First-principles data

## FeSi-type OsSi in P213
DFT (PBEsol) results
lowest optical-branch frequency at the BZ center (negative for an imaginary mode): 119.1 cm⁻¹
average lattice thermal conductivity at 300 K: 15.31 W/mK
average κ<sub>L</sub> at 300 K (isotopically pure): 15.54 W/mK

## SrCP<sub>2</sub> in R-3m
PBE0@PBE results
theoretical bandgap energy: 2.17 eV

## InBN<sub>2</sub> in P-4m2
HSE06@PBE results
theoretical bandgap energy: 1.94 eV

## CsCl-type CaTl in Pm-3m
PET-OMAD-S (machine-learned potential) results
B<sub>0</sub>: 35 GPa

## GeC in R-3m, +1% uniaxial strain along [1-100]
PET-MAD-S 1.6 (machine-learned potential) results
average volume per atom: 12.3 Å^3/atom

## ZrPtSi in Pnma
DFT-LDA results
average volume per atom: 15.8 Å^3/atom
observed: volume 16.17 Å³/atom (295 K, diffraction)

## Al in Fm-3m
r2SCAN meta-GGA results
average volume per atom: 15.9 Å^3/atom
observed: volume 16.60 Å³/atom (diffraction)

## rock-salt YS in Fm-3m, at 0.5 GPa
PET-OMAD-S (machine-learned potential) results
modulus of rigidity (Hill average): 41.33 GPa
Hill Young's modulus E<sub>H</sub>: 108.8 GPa
C<sub>11</sub>: 251.0 GPa
C<sub>12</sub>: 22.60 GPa
C<sub>44</sub>: 17.51 GPa
Poisson's ratio ν<sub>H</sub> in the Hill approximation: 0.316
observed: YS (Fm-3m) at ambient pressure: Young's modulus 125.5 GPa (single crystal, isotropic average of ultrasonic single-crystal elastic constants), C11 250 GPa, C12 20 GPa, C44 30 GPa, Poisson's ratio 0.284 (single crystal, isotropic average of ultrasonic single-crystal elastic constants); YS (NaCl type, Fm-3m) at ambient pressure: shear modulus 48.88 GPa (polycrystal)